When Cs4GaNbBr12 (space group R-3m) is calculated with PBE, the crystal density is 3.884 g/cm^3, the mean nearest-neighbor separation is 2.808 Å, the unit-cell parameter a is 7.921 Å, the c is 39.02 Å and the mean bond length between the Ga site and its 6 nearest neighbours is 2.598 Å. We ran PBEsol on tetragonal Os₂Si₃ (space group P4̄c2) and found that its crystal density is 11.04 g/cm^3, its mean nearest-neighbor separation is 2.343 Å, its unit-cell parameter a is 5.611 Å, its c is 8.880 Å and its d_avg (Os site to first-shell neighbours) is 2.625 Å. Experimentally, it has a = 5.576, c = 8.846 Å (diffraction). Experimentally, Os2Si3 (orthorhombic, Pbcn) has a density of 11.15 g/cm³ (X-ray density). When orthorhombic TiSnPb₂O₆ (space group Pmm2) is calculated with r²SCAN, the crystal density is 8.480 g/cm^3, the mean nearest-neighbor separation is 2.055 Å, the unit-cell parameter a is 4.013 Å, the unit-cell edge length b is 7.968 Å, the c is 4.146 Å and the mean bond length between the Pb site and its 12 nearest neighbours is 2.885 Å. We ran PBEsol on Cd2HgS3 (space group P3m1) and found that its crystal density is 5.763 g/cm^3, its mean nearest-neighbor separation is 2.531 Å, its unit-cell parameter a is 4.141 Å, its c is 10.12 Å and its mean bond length between the S site and its 4 nearest neighbours is 2.534 Å. When cubic GaY₃C (space group Pm3̄m) is calculated with PBEsol, the crystal density is 5.213 g/cm^3, the mean nearest-neighbor separation is 2.602 Å, the unit-cell parameter a is 4.806 Å and the mean bond length between the Y site and its 2 nearest neighbours is 2.403 Å. We ran PBEsol on 6H-SiC (started as P63mc (form 2)) and found that its crystal density is 3.221 g/cm^3, its mean nearest-neighbor separation is 1.885 Å, its unit-cell parameter a is 3.079 Å, its c is 15.11 Å and its smallest separation between any silicon atom and another atom is 1.884 Å. Experimentally, SiC (P63mc) has a density of 3.2 g/cm³ (α (6H)) and a = 3.073, c = 15.08 Å (α, hexagonal). When tetragonal TiAl₂MgO₆ (space group P4/mmm) is calculated with r²SCAN, the crystal density is 3.983 g/cm^3, the mean nearest-neighbor separation is 1.934 Å, the unit-cell parameter a is 3.576 Å, the c is 7.241 Å and the mean bond length between the Mg site and its 12 nearest neighbours is 2.637 Å. When monoclinic NbTa₂HfN₄ (space group P2/m) is calculated with PBEsol, the crystal density is 13.36 g/cm^3, the mean nearest-neighbor separation is 2.193 Å, the unit-cell parameter a is 5.399 Å, the unit-cell edge length b is 3.115 Å, the c is 5.404 Å and the β angle of the conventional unit cell is 109.5 degrees. When monoclinic PbSi₂N₄ (space group P2₁/m) is calculated with r²SCAN, the crystal density is 5.859 g/cm^3, the mean nearest-neighbor separation is 1.778 Å, the unit-cell parameter a is 8.092 Å, the unit-cell edge length b is 3.080 Å, the c is 8.300 Å and the β angle of the conventional unit cell is 118.9 degrees. When trigonal Li₂BaS₂ (space group P3̄m1) is calculated with PBEsol, the crystal density is 3.210 g/cm^3, the mean nearest-neighbor separation is 2.573 Å, the unit-cell parameter a is 4.260 Å, the c is 7.088 Å and the mean bond length between the Li site and its 4 nearest neighbours is 2.554 Å. When rhombohedral GeSb₂Se₄ (space group R3m) is calculated with rev-vdW-DF2, the crystal density is 5.755 g/cm^3, the mean nearest-neighbor separation is 2.792 Å, the unit-cell parameter a is 4.023 Å, the c is 39.02 Å and the d_avg (Se site to first-shell neighbours) is 2.909 Å. When CuPt-ordered In₀.₅Ga₀.₅As (space group R3m) is calculated with PBEsol, the crystal density is 5.461 g/cm^3, the mean nearest-neighbor separation is 2.498 Å, the unit-cell parameter a is 4.153 Å, the c is 20.42 Å and the smallest separation between any gallium atom and another atom is 2.446 Å.